Benchmark for ZnAl2Se4 (I-4)

Volume
- calculated, HSE: 24.38 Å³/atom
- calculated, HSE06+D3: 23.01 Å³/atom
- calculated, DFT-LDA: 22.77 Å³/atom
- calculated, r2SCANh: 24.11 Å³/atom
- calculated, PET-OMat-S (machine-learned potential): 24.86 Å³/atom
- calculated, vdW-DF-cx: 23.65 Å³/atom
- calculated, PET-OMat-S+D3(BJ) (machine-learned potential): 23.56 Å³/atom
- calculated, MS1: 24.62 Å³/atom
- calculated, GGA-PBE: 24.85 Å³/atom
- calculated, HSEsol: 23.52 Å³/atom
- calculated, PET-OMAD-S+D3(BJ) (machine-learned potential): 22.52 Å³/atom
- calculated, r2SCAN+rVV10: 23.75 Å³/atom
- calculated, GGA-PBEsol: 23.57 Å³/atom
- calculated, r²SCAN: 24.18 Å³/atom
- expt.: 23.58 Å³/atom (diffraction)

Lattice constant a
- calculated, GGA-PBEsol: 5.519 Å
- calculated, GGA-PBE: 5.627 Å
- calculated, r²SCAN: 5.571 Å
- expt.: 5.5 Å
- expt.: 5.503 Å (defect chalcopyrite, 298 K)
- expt.: 5.49 Å (defect chalcopyrite, 298 K)
- expt.: 5.492 Å (chalcopyrite type)

Lattice constant c
- calculated, GGA-PBEsol: 10.83 Å
- calculated, r²SCAN: 10.89 Å
- calculated, GGA-PBE: 10.98 Å
- expt.: 10.9 Å (chalcopyrite type)
- expt.: 10.89 Å (powder X-ray diffraction)
- expt.: 10.8 Å (defect chalcopyrite, 298 K)

Bulk modulus
- calculated, PET-OMat-S+D3(BJ) (machine-learned potential): 44.2 GPa
- calculated, PET-OMAD-S (machine-learned potential): 41.26 GPa
- calculated, GGA-PBEsol: 42.69 GPa
- calculated, GGA-PBE: 38.16 GPa
- calculated, DFT-LDA: 47.42 GPa
- calculated, r2SCAN+rVV10: 47 GPa
- calculated, r²SCAN: 45 GPa
- expt.: 43.7 GPa (defect chalcopyrite, second-order Birch-Murnaghan fit, high-pressure X-ray diffraction)

Density
- calculated, HSE06+D3: 4.49 g/cm³
- calculated, r2SCANh: 4.28 g/cm³
- calculated, r²SCAN: 4.27 g/cm³
- calculated, HSEsol: 4.39 g/cm³
- calculated, vdW-DF-cx: 4.37 g/cm³
- calculated, HSE: 4.24 g/cm³
- calculated, GGA-PBE: 4.157 g/cm³
- calculated, GGA-PBEsol: 4.38 g/cm³
- calculated, r2SCAN+rVV10: 4.35 g/cm³
- expt.: 4.3 g/cm³
- expt.: 4.37 g/cm³ (direct experimental density, not x-ray)

Band gap
- calculated, evGW0@PBEsol: 3.70 eV
- calculated, HSE06@PBE: 3.22 eV
- calculated, MS1: 2.86 eV
- calculated, r2SCANh: 3.46 eV
- calculated, GGA-PBE: 2.15 eV
- calculated, GGA-PBEsol: 2.19 eV
- calculated, WC: 2.15 eV
- calculated, DFT-LDA: 2.19 eV
- calculated, HSE: 3.30 eV
- calculated, rSCAN: 2.88 eV
- calculated, G₀W₀@r2SCAN, by G0W0 to which the spectrum is moved: 3.98 eV
- calculated, GW (G₀W₀@PBEsol): 3.50 eV
- calculated, GW (G₀W₀@r2SCAN): 3.92 eV
- calculated, r²SCAN: 2.87 eV
- expt.: 3.5 eV (single crystal, 298 K)
- expt.: 3.52 eV (13 K, optical energy gap)
- expt.: 3.68 eV (single crystal, 10 K, direct, from A exciton series limit, E||c, excitonic reflection spectra)